Q: What does MACE-MPA-0 (machine-learned potential) give for HfSn$_{2}$O$_{6}$ in I4/mmm, #139?
A: The volume is 11.0 Å³ per atom.

Task: estimate the PBE result for YLuSi$_{2}$O$_{7}$ in C2, #5 (uniaxially strained by +2% along [001]).
Answer: volume 13.2 Å³ per atom

Q: What does PBEsol give for SrSc$_{2}$TiO$_{6}$ in Pmc2$_{1}$, #26?
A: The lattice constant a is 7.909 Å, the lattice constant b is 5.253 Å, the lattice constant c is 5.576 Å, the density is 4.607 g/cm³ and the mean distance to the nearest neighbour is 2.035 Å.

Q: What does PBE give for barium carbonate in Pnma, #62?
A: The volume is 17.3 Å³ per atom.
As measured, BaCO3 (Pnma) has a volume of 15.22 Å³/atom (diffraction).

Q: What does PET-OMAD-S (machine-learned potential) give for VW$_{3}$CN$_{3}$ in Cm, #8?
A: The bulk modulus is 293 GPa.

Task: estimate the PBEsol result for wurtzite gallium nitride in P6$_{3}$mc, #186 (+2.4% equibiaxial strain in (11-20)).
Answer: computed smallest direct gap 1.456 eV
In the lab, unstrained GaN (hexagonal, P63mc) shows a band gap of 3.44 eV (298 K).

Task: estimate the LDA result for AuInSe$_{2}$ in P-4m2, #115 (remark: without LO-TO splitting).
Answer: highest zone-center phonon 201 cm⁻¹

Q: What does PBEsol give for MnZrO$_{3}$ in R-3, #148 (fixed MnTiO$_{3}$ cell)?
A: The computed band gap is 1.13 eV.

Q: What does PBE+U give for MgCd$_{2}$Zn$_{3}$Se$_{6}$ in P31m, #157 (uniaxially strained by -1.2% along [1-100])?
A: The electron effective mass is 0.13 electron masses.

Q: What does PBE give for Co$_{4}$SnP in P-6m2, #187 (at p = 4 GPa)?
A: The change in volume is -2.114 %.

Task: estimate the LDA result for PtNiSi in F-43m (at 5 GPa).
Answer: density of states within about 0.2 eV of the Fermi level 0.559 states/eV per atom and mean Fermi velocity 7.093 10⁵ m/s

Task: estimate the PBEsol result for ScZrVMn in Pmmm, #47 (remark: not the ground state).
Answer: longest distance from Mn to its first shell of neighbours 2.829 Å

Q: What does PET-OMat-S (machine-learned potential) give for CaPd$_{2}$As$_{2}$ in I4/mmm, #139 (-4.5% equibiaxial strain in (001))?
A: The energy relative to the unstrained cell is 25.51 meV/atom and the mean in-plane stress, positive in tension is -4.565 GPa.

Q: What does PBE give for VPd3 in Fmmm?
A: The volume is 14.7 Å³ per atom.
Experiment gives VPd3 (I4/mmm) a volume of 14.34 Å³/atom (diffraction).

Q: What does SevenNet-l3i5 (machine-learned potential) give for Pb2ScNbO6 in P4/mmm?
A: The lowest optical phonon at the zone centre (negative if imaginary) is -223.2 cm⁻¹.

Q: What does PBE give for CrMnTe$_{2}$ in Imm2, #44?
A: The computed band gap is 0.00 eV.